Calculated properties

* Hf3S4Se2, neutral selenium-on-sulfur antisite (site 2 of 4) in a sheet, 27 atoms per supercell: DFT (PBE) ionization potential 5.91 eV
* galena (PbS), (0 0 1) face, t_film = 17.7 Å: DFT (PBEsol) ionization potential 4.42 eV; vs expt.: PbS (Fm-3m): ionisation energy = 5 eV (photoemission threshold)
* alpha-V2O5 (space group Pmmn), (010) surface, 17.5 Å film: DFT-LDA ionization potential 6.92 eV
* hexagonal LiZnSb(11-20) slab (space group P6_3mc), t_film = 6.5 Å: DFT (PBEsol) ionization potential 4.44 eV
* beta-GaSe (space group P63/mmc), sheet, 3 layers: DFT-LDA ionization potential 5.48 eV; vs expt.: GaSe (phase not stated): ionisation energy = 5.4 eV
* cubic MgO(1 1 0) slab (space group Fm-3m), t_film = 15.0 Å: DFT (PBE) ionization potential 4.66 eV; vs expt.: MgO (Fm-3m): ionisation energy = 6.7 eV (MIES)
* rhombohedral ordered Mg0.2Zn0.8S(11-20) slab (space group R3m), t_film = 7.8 Å: DFT (PBE) ionization potential 6.17 eV
* Hf3S3TeSe2, 2D sheet: DFT (PBE) ionization potential 5.41 eV
* trigonal ordered Cd0.5Zn0.5Se(11-20) slab (space group P3m1), t_film = 8.3 Å: r2SCAN meta-GGA ionization potential 6.11 eV
* LiGaSe2 (space group I-42d), (110) surface, 10.4 Å film: DFT-LDA ionization potential 6.18 eV
* orthorhombic GaTeCl (space group Pnnm), 2D sheet, N = 3 layers: r2SCAN+D3(BJ)-ATM ionization potential 6.82 eV
* 3C-GaP(1 1 0) slab, t_film = 7.7 Å: DFT (PBEsol) ionization potential 5.35 eV; vs expt.: ionisation energy = 5.95 eV ((110) face)
* monoclinic Ga3As2Sb(0 1 0) slab (space group Cc), t_film = 7.1 Å: HSE06@PBE ionization potential 5.08 eV
* trigonal ordered ZnS0.5Se0.5(11-20) slab (space group P3m1), t_film = 7.9 Å: HSE06@PBE ionization potential 6.74 eV
* monoclinic NbS2Cl2 (space group C2/m), 2D sheet, N = 2 layers: PBE0@PBE ionization potential 6.27 eV
* TlSe-type TlInTe2 (space group I4/mcm), (101) surface, 10.7 Å film: PW91 ionization potential 4.47 eV
* NaGaO2, 2D sheet: PW91 (remark: doubtful) ionization potential 1.90 eV
* Ba3GaN3, (0001) film, about 8 Å thick (on the ordered crystal's own axes), with Sc for the outermost Ga: DFT (PBE) ionization potential 2.38 eV
* GaAl4P5 (space group R3m), (11-20) surface, 5.8 Å film: DFT (PBE) ionization potential 5.58 eV
* Li2TaNbO6 (space group Amm2), (010) surface, 6.6 Å film: DFT (PBEsol) ionization potential 7.84 eV
* monoclinic In2Ga4SeS5 (space group Cm), 2D sheet, 1-layer: PBE0@PBE (remark: doubtful) ionization potential 6.88 eV
* LiAlS2 (space group P3m1), (11-20) surface, 5.6 Å film: DFT (PBE) ionization potential 6.44 eV
* alpha-CuInSe2(1 1 0) slab, t_film = 4.1 Å: r2SCAN meta-GGA ionization potential 5.41 eV; vs expt.: CuInSe2 (I-42d): ionisation energy = 5.65 eV (single crystal, (011) face, photoelectron spectroscopy)
* rhombohedral ordered AlP0.5As0.5(11-20) slab (space group R3m), t_film = 5.9 Å: PBEsol+D3(BJ) ionization potential 5.37 eV
* trigonal YNaOS(11-20) slab (space group P3m1), t_film = 8.5 Å: DFT-LDA ionization potential 5.07 eV
* trigonal K2O(0001) slab (space group P-3), t_film = 18.1 Å: PBE+D3(BJ) ionization potential 1.81 eV
* rhombohedral ordered CdS0.6Se0.4(11-20) slab (space group R3m), t_film = 8.5 Å: revPBE+D3 ionization potential 5.84 eV
* monoclinic WSSe (space group Cm), 2D sheet, 1-layer: r2SCAN+D3(BJ) ionization potential 5.53 eV
* trigonal ordered Cd0.5Mg0.5Te(11-20) slab (space group P3m1), t_film = 6.9 Å: DFT (PBEsol) ionization potential 5.63 eV
* rhombohedral BeSiP2(11-20) slab (space group R3m), t_film = 9.0 Å: r2SCAN+D3(BJ) ionization potential 5.52 eV
* WS2, neutral sulfur-on-tungsten antisite in a sheet, 36 atoms per supercell: DFT (PBEsol) ionization potential 5.30 eV
* wurtzite InSb(10-10) slab, t_film = 15.9 Å: WC ionization potential 4.41 eV; vs expt.: InSb (F-43m): ionisation energy = 4.77 eV (photothreshold)